Simulation summary

| Compound | Space group | System | experimental value | Method | Remark | Result |
|---|---|---|---|---|---|---|
| MnFePt2Ni4 intermetallic | C2/m, #12 | - | - | r2SCAN+rVV10 | - | density of states within about 0.4 eV of the Fermi energy 0.858 states/eV per atom; spin polarisation of the electronic states near the Fermi level -56.63 %; largest on-site spin moment 3.705 μ_B |
| barium zinc bismuth antimonide BaZnBiSb | C2/m, #12 | neutral carbon interstitial, 32-atom cell, from the pure elements | - | optB88-vdW | doubtful: it includes the strain energy of another functional's geometry | defect formation energy 4.38 eV |
| cobalt copper telluride Co3Cu3Te8 | R-3m, #166 | - | - | LDA | - | density of states within about 0.4 eV of the Fermi energy 0.598 states/eV per atom |
| ruthenium thallium fluoride RuTlF6 | R-3m, #166 | (11-20) surface plane, 15.5 Å film | - | HSE06 | - | total magnetic moment per atom 0.38 μB per atom |
| NiAs-type ScTe | P63/mmc | Mg substituting for Sc, 5.56% Mg | - | PBEsol | - | density of states within about 0.4 eV of the Fermi energy 0.745 states/eV per atom |
| MgZrNi2 intermetallic | Fm-3m, #225 | (110) surface plane, 6.6 Å film | - | LDA | - | density of states within about 0.2 eV of the Fermi energy 0.707 states/eV per atom |
| Ag2CuAl | P2/m | neutral Al vacancy, 32-atom cell, from the pure elements | - | vdW-DF | doubtful: it includes the strain energy of another functional's geometry | defect formation energy 0.69 eV |
| ordered Hg0.4Zn0.6S0.8Se0.2 | I-4m2, #119 | neutral selenium-on-mercury antisite defect, 30-atom cell | - | HSE06 | - | mean outward NN displacement Δr around the defect 0.043 Å; max. displacement of host atoms 0.369 Å |
| Ta10W | C2/m | - | - | PBEsol | without LO-TO splitting | ω_max(Γ) 169 cm-1 |
| scandium indium gallium nitride ScIn4GaN6 | P3, #143 | lead substituting for indium (site 1 of 2), 1 in 12 | - | HSE06 | doubtful: it includes the strain energy of another functional's geometry | substitution energy 2.51 eV |
| iron cobalt germanide Fe2Co5Ge | Pbam, #55 | (100) surface plane, 4.9 Å film | - | r²SCAN | - | total magnetic moment per atom 1.85 μB per atom |
| CuGe2As3 | Imm2, #44 | - | - | PBEsol | - | volume 21.9 Å3/atom |
| Heusler NbCo2Al(110) surface | Fm-3m, #225 | 6.3 Å film | - | SOGGA | doubtful: it includes the strain energy of another functional's geometry | surface energy σ 2.47 J/m2 |
| B2 PtAl(110) surface | - | 6.5 Å film | - | vdW-DF-cx | doubtful: it includes the strain energy of another functional's geometry | surface energy σ 1.36 J/m2 |
| barium zirconium tantalum oxide Ba3Zr2TaO9 | P-3m1, #164 | neutral zirconium-on-barium antisite defect (site 2 of 2), 30-atom cell, from the pure elements | - | r²SCAN | - | defect formation energy 4.01 eV |
| pyrite-type SiN2 | - | copper substituting for silicon, 1 in 8 | - | LDA | - | total spin moment per cell 1 μ_B; largest on-site spin moment 0.386 μ_B |
| TiTaNbRu3 intermetallic | P4mm, #99 | - | - | r²SCAN | - | length of lattice vector a 3.068 Å; c-axis lattice parameter 9.788 Å |
| ordered Cs0.2Rb0.8Br(110) surface | I4/mmm, #139 | 13.9 Å film | - | HSE06 | - | electron affinity 1.24 eV |
| Hf2Pd2Te7Cl | P-3m1, #164 | middle pair | - | r2SCAN+rVV10 | - | density of states within about 0.4 eV of the Fermi energy 0.515 states/eV per atom |
| Ba5AuAg4 intermetallic | P4/mmm, #123 | - | - | r²SCAN | - | length of lattice vector a 4.072 Å; c-axis lattice parameter 20.23 Å |
| calcium rhodium germanide CaRhGe2 | C2/m, #12 | ruthenium substituting for rhodium, 1 in 8 | - | rev-vdW-DF2 | doubtful: it includes the strain energy of another functional's geometry | substitution energy 0.70 eV |
| Pt2Ga2Al | P-3m1 | (0001) surface, 10.3 Å film | - | PBEsol | - | surface energy σ 1.27 J/m2 |
| holmium titanium germanide HoTiGe | P4/nmm, #129 | - | ordered moment = 10 μB (for Ho, at 2 K, by neutron diffraction, on a powder) | HSE12 | - | density of states within about 0.2 eV of the Fermi energy 0.277 states/eV per atom; spin polarisation of the electronic states near the Fermi level 37.57 %; largest on-site spin moment 4.081 μ_B |
| ordered W0.75Mo0.25Ge0.5Si1.5 | C2/m, #12 | - | - | r²SCAN | - | density of states within about 0.4 eV of the Fermi energy 0.119 states/eV per atom |
| rock salt yttrium monoselenide | Fm-3m, #225 | tellurium substituting for selenium, 1 in 27 | - | r2SCAN+D3(BJ)-ATM | - | density of states within about 0.4 eV of the Fermi energy 0.449 states/eV per atom |
| anticotunnite lithium sulfide(010) surface | - | 5.6 Å film | - | rVV10 | doubtful: it includes the strain energy of another functional's geometry | surface energy σ 0.71 J/m2 |
| Pb2Cd2SnSe5 | R-3m | (010) surface, 8.4 Å film | - | LAK | - | electron affinity 3.47 eV |
| ordered Ba0.5Sr1.5Au2Sn | C2, #5 | - | - | PBEsol | - | formation energy per atom -0.74 eV/atom |
| Ir6CoNi | C2/m | neutral Ir vacancy (next to 3 Co, 8 Ir and 1 Ni), 32-atom cell, from the pure elements | - | r²SCAN | - | defect formation energy 2.01 eV |
| ordered CuInS1.5Te0.5 | C2, #5 | - | - | vdW-DF2 | - | calculated E_gap (HOMO-LUMO) 0.056 eV |
| CoNi3GeSi3 | R3, #146 | - | - | r2SCAN+rVV10 | - | density of states within about 0.4 eV of the Fermi energy 0.324 states/eV per atom |
| calcium manganese bismuth oxide Ca2MnBiO6 | C2/m, #12 | (010) surface plane, 8.3 Å film | - | PBEsol+DMFT | not the ground state | highest long-lived on-site d-electron moment in the paramagnetic (PM) phase 3.017 μ_B; max. instantaneous d moment 3.192 μ_B |